Simulation summary

Crystal & Symmetry & System & Theory & Remark & ω$_{max}$(Γ) [1/cm] & observed \\
\hline
cubic CaIn$_3$ & Pm$\bar{3}$m, No. 221 & - & MACE-MPA-0 (machine-learned potential) & without LO-TO splitting & 159 & - \\
tetragonal Cu$_3$Pt$_4$Sn & I4/mmm, No. 139 & - & PBEsol & without LO-TO splitting & 226 & - \\
trigonal HfSSe$_7$Sn$_3$ & P3m1, No. 156 & - & SevenNet-l3i5+D3(BJ) (machine-learned potential) & without LO-TO splitting & 295 & - \\
cubic GeIr & F$\bar{4}$3m, No. 216 & - & HSE06 & without LO-TO splitting & 273 & - \\
Ni6AgAl2 & Fmmm & - & PET-OMat-S (machine-learned potential) & without LO-TO splitting & 341 & - \\
tetragonal C$_2$Nb$_3$ & P4/mbm, No. 127 & - & PBEsol & without LO-TO splitting & 548 & - \\
cubic TlY$_3$ & Pm$\bar{3}$m, No. 221 & (111) in-plane biaxial strain of +0.75% & r2SCAN & without LO-TO splitting & 169 & - \\
tetragonal PbSnTe$_3$Zn & I4mm, No. 107 & - & PBEsol & without LO-TO splitting & 154 & - \\
rhombohedral AlIn$_6$P$_5$Sb$_2$ & R3m, No. 160 & - & MACE-MPA-0+D3(BJ) (machine-learned potential) & without LO-TO splitting & 335 & - \\
rhombohedral HgP$_4$TeTl$_4$ & R3m, No. 160 & - & MACE-MPA-0 (machine-learned potential) & without LO-TO splitting & 288 & - \\
monoclinic AgPd$_2$Sr$_2$ & C2/c, No. 15 & - & HSE06 & without LO-TO splitting & 155 & - \\
tetragonal P$_2$PbPd$_7$ & I4/mmm, No. 139 & - & PBEsol & without LO-TO splitting & 331 & - \\
tetragonal AlAs$_2$GaPt$_{10}$ & I4/mmm, No. 139 & - & PBEsol & without LO-TO splitting & 252 & - \\
Pb3SeTe2 & I4/mmm & - & PBEsol & without LO-TO splitting & 112 & - \\
triclinic C$_6$H$_{14}$N$_4$O$_4$Te$_2$ & P$\bar{1}$, No. 2 & at p = 0.5 GPa & rVV10 & without LO-TO splitting & 3414 & - \\
orthorhombic Nb$_2$NiTa$_3$ & Cmmm, No. 65 & - & MACE-MPA-0 (machine-learned potential) & without LO-TO splitting & 189 & - \\
monoclinic gadolinium dicarbide & C2/m, No. 12 & - & PBEsol & without LO-TO splitting & 1733 & - \\
TiMoCN & P4/mmm & - & r2SCAN & without LO-TO splitting & 564 & - \\
hexagonal AsAuHf$_4$O$_2$ & P$\bar{6}$m2, No. 187 & - & MACE-MPA-0 (machine-learned potential) & without LO-TO splitting & 227 & - \\
tetragonal Fe$_2$Si$_2$Th & I4/mmm, No. 139 & - & r2SCAN & without LO-TO splitting & 422 & - \\
WIr3Ni4 & I4/mmm & - & MACE-MPA-0 (machine-learned potential) & without LO-TO splitting & 233 & - \\
monoclinic Al$_2$BGaInP$_5$ & Cm, No. 8 & - & PET-OMAD-S (machine-learned potential) & without LO-TO splitting & 660 & - \\
cubic CuGaInPt & F$\bar{4}$3m, No. 216 & - & PBEsol & without LO-TO splitting & 163 & - \\
rhombohedral CoCu$_4$Pd$_2$ & R3m, No. 160 & - & MACE-MPA-0 (machine-learned potential) & without LO-TO splitting & 236 & - \\
Fe2S3 & P21/m & - & PBEsol & without LO-TO splitting & 421 & - \\
monoclinic Al$_3$Ga$_3$P$_2$Sb$_4$ & Cm, No. 8 & - & PET-OMAD-S (machine-learned potential) & without LO-TO splitting & 397 & - \\
Cs2TeCl4Br2 & I4/mmm & - & PET-OMAD-S (machine-learned potential) & without LO-TO splitting & 264 & - \\
tetragonal Ir$_9$MoV$_2$ & P4/mmm, No. 123 & - & SevenNet-0 (machine-learned potential) & without LO-TO splitting & 230 & - \\
tetragonal silica & I4$_1$/amd, No. 141 & uniaxial strain ∥ [100]: +1%, transverse dimensions constant & r2SCAN & without LO-TO splitting & 1252 & unstrained SiO2 (P42/mnm): highest zone-centre phonon 966.2 cm⁻¹ (Raman) \\
rhombohedral AlCsS$_2$ & R$\bar{3}$m, No. 166 & - & PBEsol & without LO-TO splitting & 400 & - \\
GeO2 & P21/c & - & r2SCAN & without LO-TO splitting & 1049 & GeO2 (rutile, P42/mnm): highest zone-centre phonon 870 cm⁻¹ (B2g Raman) \\
orthorhombic In$_2$S$_4$Sn & Cmcm, No. 63 & - & MACE-MPA-0 (machine-learned potential) & without LO-TO splitting & 282 & - \\